Cu$_5$S$_2$Cl$_3$ (space group Cm, No. 8) was studied in r2SCAN, from the optical spectrum, where its Drude plasma frequency equals 2.22 eV.
Within r2SCAN+D4, from the optical spectrum, ZrTe$_3$ (space group Cmcm, No. 63) is found to have a Drude plasma frequency of 4.69 eV.
Ca6LaPt3 (space group P63mc) was studied in r2SCAN, from the optical spectrum, where its Drude plasma frequency equals 1.84 eV.
Within r2SCAN+rVV10, from the optical spectrum, LaSb$_9$As (space group P4/nmm, No. 129) is found to have a Drude plasma frequency of 7.18 eV.
LuCuAsO (space group P4/nmm, No. 129) was studied in r2SCAN, from the optical spectrum, where its Drude plasma frequency equals 3.78 eV.
Within r2SCAN, from the optical spectrum, Hf$_4$CN$_3$ (space group R$\bar{3}$m, No. 166) is found to have a Drude plasma frequency of 7.42 eV.
TaC (space group P6$_3$/mmc, No. 194) was studied in r2SCAN+rVV10, from the optical spectrum, where its Drude plasma frequency equals 3.98 eV. When TaC (Fm-3m) is measured, the plasma energy is 7.9 eV (fit to optical phase data).
Within r2SCAN, from the optical spectrum, Ir$_2$Si$_3$ (space group P6$_3$/mmc, No. 194) (wavelength: 633, thickness: 10) is found to have a Drude plasma frequency of 5.83 eV.
Within r2SCAN, from the optical spectrum, Rb$_2$K$_4$O (space group I4/mmm, No. 139) is found to have a Drude plasma frequency of 2.63 eV.
Within r2SCAN, from the optical spectrum, fluorite-type PtIn$_2$ is found to have a Drude plasma frequency of 7.96 eV.
MgZr$_3$Ni$_8$ (space group R3m, No. 160) was studied in r2SCAN, from the optical spectrum, where its Drude plasma frequency equals 2.26 eV.
NaSrS (space group P4/nmm, No. 129) was studied in r2SCAN, from the optical spectrum, where its Drude plasma frequency equals 2.71 eV.
Within r2SCAN, from the optical spectrum, Ga$_8$ON$_7$ (space group P3m1, No. 156) is found to have a Drude plasma frequency of 2.56 eV.
U$_2$Re$_2$C$_3$ (space group C2/m, No. 12) (wavelength: 633, thickness: 10) was studied in r2SCAN, from the optical spectrum, where its Drude plasma frequency equals 1.81 eV.
Within r2SCAN+rVV10, from the optical spectrum, Cu3ZnTe4 (space group I-42m) is found to have a Drude plasma frequency of 4.16 eV.
Within r2SCAN, from the optical spectrum, YB2C2 (space group P4/mbm) is found to have a Drude plasma frequency of 5.21 eV.
Within r2SCAN, from the optical spectrum, Ti$_2$O$_2$N (space group C2/c, No. 15) is found to have a Drude plasma frequency of 2.27 eV.
Within r2SCAN+rVV10, from the optical spectrum, Y$_5$GeTe$_4$ (space group I4/m, No. 87) is found to have a Drude plasma frequency of 4.13 eV.
Li4CuZnSi2 (space group P-4m2) was studied in r2SCAN, from the optical spectrum, where its Drude plasma frequency equals 5.49 eV.
Within r2SCAN, from the optical spectrum, Ca$_3$LaIr (space group P4/mmm, No. 123) is found to have a Drude plasma frequency of 3.06 eV.
Sr$_3$Si$_4$As (space group R$\bar{3}$m, No. 166) was studied in r2SCAN+rVV10, from the optical spectrum, where its Drude plasma frequency equals 2.15 eV.
CsWO$_3$ (space group Pm$\bar{3}$m, No. 221) was studied in r2SCAN, from the optical spectrum, where its Drude plasma frequency equals 4.98 eV.
K$_4$Ba$_3$Bi$_7$O$_{21}$ (space group R3, No. 146) was studied in r2SCAN+rVV10, from the optical spectrum, where its Drude plasma frequency equals 3.46 eV.
Within r2SCAN, from the optical spectrum, MgTi$_2$Ta$_2$N$_6$ (space group C2, No. 5) is found to have a Drude plasma frequency of 3.86 eV.